Crystal; Symmetry; Case; Theory; Remark; Result; experimental value
D022 hafnium trialuminide; I4/mmm, no. 139; -; r²SCAN; -; "in-plane ρλ product 14.86 10⁻¹⁶ Ω m²; out-of-plane (c-axis) ρλ product 15.76 10⁻¹⁶ Ω m²"; -
NiAs-type vanadium phosphide; P6_3/mmc, no. 194; -; GGA-PBEsol; -; formation energy -0.93 eV/atom; formation enthalpy = -255.2 kJ/mol (298 K)
zinc-blende CdSe; F-43m; at 1.5 GPa; GGA-PBEsol; without LO-TO splitting; ω_max(Γ) 176 cm-1; CdSe (zincblende, F-43m) at ambient pressure: zone-centre TO phonon = 169 cm⁻¹ (300 K)
C54-titanium disilicide; -; -1% (001) biaxial strain; MACE-MPA-0 (machine-learned potential); -; cell volume per atom 13.8 Å³/atom; unstrained TiSi2 (Fddd): volume = 14.14 Å³/atom (diffraction)